r2SCAN predicts that Fe6PtNi (space group P-6m2) has a lattice constant a of 5.128 Å, a lattice constant c of 4.417 Å, a density of 9.720 g/cm³, a mean distance to the nearest neighbour of 2.539 Å and a mean distance from Fe to its 12 nearest neighbours of 2.613 Å.
PBEsol predicts that Ti substituting for vanadium (Ti(V)) in L12 VPt3 (25% Ti substitution) has a lattice constant a of 3.874 Å, a mean distance from the doped site to its 12 nearest neighbours of 2.743 Å and a change in volume per atom of 0.676 %.
HSEsol gives a (100)-oriented surface of La2Co2O3Se2 (space group I4/mmm) (4.0 Å thin film) (remark: not the ground state) a theoretical band gap of 0.00 eV. In the lab, bulk La2Co2O3Se2 (I4/mmm) shows an optical gap of 1.4 eV (powder, absorption onset).
LDA gives Ga substituting for Ge (Ga(Ge)) (next to 2 Ge and 2 Si) in Ge2Si4C (space group Cm) (12.5% Ga substitution) a lattice constant a of 12.18 Å, a lattice constant b of 3.574 Å, a lattice constant c of 11.02 Å, a mean distance from the doped site to its 4 nearest neighbours of 2.347 Å and a change in volume per atom of -0.221 %.
rev-vdW-DF2 predicts that cinnabar-type CdTe (space group P3121) has a theoretical gap between filled and empty levels of 0.000 eV.
PBEsol gives a neutral K vacancy defect (v(K)) (site 2 of 2) in K3TaNb2O9 (space group Amm2) (calculated in a cell of 30 atoms) a mean outward shift of the defect site's first shell of neighbours of 0.026 Å and a largest shift of a host atom of 0.039 Å.
PBEsol predicts that a neutral Zn vacancy defect (v(Zn)) (site 2 of 3) in ordered Mg0.25Zn0.75O (space group P3m1) (calculated in a cell of 32 atoms) (remark: doubtful: the moment doesn't fit the electron count, so bands are partly filled on this k-mesh) has a net spin moment of the cell of 1.751 μB and a largest spin moment on one atom of 0.306 μB.
PBEsol predicts that N substituting for C (N(C)) (site 2 of 2) in Si2CGe (space group R3m) (1 of 8 replaced) has a lattice constant a of 3.430 Å, a lattice constant c of 35.47 Å, a mean distance from the doped site to its 4 nearest neighbours of 2.035 Å and a change in volume per atom of 0.563 %.
LDA gives a (100)-oriented surface of Ga2BAsSb2 (space group Imm2) (4.0 Å thin film) an ionization potential of 4.94 eV.
r2SCAN gives O substituting for N (O(N)) (next to 2 Ga and 2 In) in In2GaN2As (space group C2) (1 of 10 replaced) (remark: doubtful: it includes the strain energy of another functional's geometry) a substitution energy of -2.77 eV.
LDA predicts that the (11-20) surface of WMoN2 (space group P63/mmc) (4.2 Å film) has a work function of 4.40 eV.
MS2 predicts that a (10-10)-oriented surface of MnNiTe2 (space group P-3m1) (6.9 Å thin film) (remark: doubtful) has a net magnetic moment of 0.82 μB per atom.
PBEsol predicts that HfVSe4 (space group P21/c) has a net magnetic moment of 0.17 μB per atom.
r2SCAN predicts that Sn4Si3Ge5 (space group Cm) has a volume of 25.9 Å³ per atom.
PBE+rVV10L gives a (001)-oriented surface of rock-salt ScN (8.9 Å thin film) (remark: doubtful: it includes the strain energy of another functional's geometry) a surface energy of 1.41 J/m².
r2SCAN+D3(BJ)-ATM gives Ba incorporated on the Th sublattice in tetragonal ThSbTe (space group P4/nmm) (on 1 of 8 sublattice sites) (remark: doubtful) a density of states within about 0.4 eV of the Fermi level of 0.334 states/eV per atom.